Computed values

[MACE-MPA-0+D3(BJ) (machine-learned potential)] alpha-SrAl2O4, -1% biaxial strain in the (100) plane: volume = 13.7 Å³ per atom [observed: unstrained SrAl2O4 (P21): volume = 13.71 Å³/atom (diffraction)]
[HSE12s] Co8Ru [I4/mmm] (remark: doubtful: the cell isn't fully relaxed): volume = 12.7 Å³ per atom
[HSE06] Au6In2Ag [C2/m]: volume = 18.6 Å³ per atom
[PET-OMAD-S (machine-learned potential)] Sn4C2TeSe [P-6m2]: volume = 19.8 Å³ per atom
[PET-OMat-S (machine-learned potential)] MnCoCdSi [P4mm], +1.2% biaxial strain in the (100) plane: volume = 13.7 Å³ per atom
[r²SCAN] Zn3Se2Te [I-4m2], +1% uniaxial strain along [100]: volume = 24.7 Å³ per atom
[PBEsol] VNiCoGa [F-43m]: volume = 11.6 Å³ per atom
[SevenNet-l3i5 (machine-learned potential)] CdTaNO2 [P4mm]: volume = 13.9 Å³ per atom
[r²SCAN] Sc2CoNiO6 [P2_1/c]: volume = 9.5 Å³ per atom
[r²SCAN] PtGeF4 [Pmn2_1]: volume = 14.8 Å³ per atom
[r²SCAN] La9Ni2Sn3 [P-3m1]: volume = 31.0 Å³ per atom
[r²SCAN] RuPd4Zn5 [P4/mmm]: volume = 13.9 Å³ per atom
[r²SCAN] Rb2AgBiBr6 [Fm-3m]: volume = 35.9 Å³ per atom
[MACE-MPA-0 (machine-learned potential)] Sc4Ir3RhPt4Zn4 [P-43m]: volume = 15.6 Å³ per atom
[HSE06] Mg2Mn2S3Se [Cm], +1% uniaxial strain along [001]: volume = 23.4 Å³ per atom
[PET-OMat-S (machine-learned potential)] MgPd5Al2 [I4/mmm]: volume = 15.1 Å³ per atom
[r²SCAN+D3(BJ)] W3S2Se2Te2 [P3m1], P3m1 order with 0% unlike pairs: volume = 21.7 Å³ per atom
[MACE-MPA-0 (machine-learned potential)] In2NbBr6 [C2/m]: volume = 34.4 Å³ per atom
[PBEsol] LuScCu2O2Se2 [P4mm], at 10 GPa: volume = 13.7 Å³ per atom
[PBEsol] LaSnAgN [Cmcm]: volume = 19.3 Å³ per atom
[r²SCAN+rVV10] TaNiSi3 [Cmmm]: volume = 14.0 Å³ per atom
[PBEsol] BaSnO3 [R-3m]: volume = 15.2 Å³ per atom [observed: BaSnO3 (Pm-3m): volume = 13.87 Å³/atom (diffraction)]
[r²SCAN] LaAu2Hg2 [I4/mmm]: volume = 23.9 Å³ per atom
[HSE06] FeMnPtPd2Ni3 [Pm], at 3 GPa (remark: doubtful: the cell isn't fully relaxed): volume = 13.5 Å³ per atom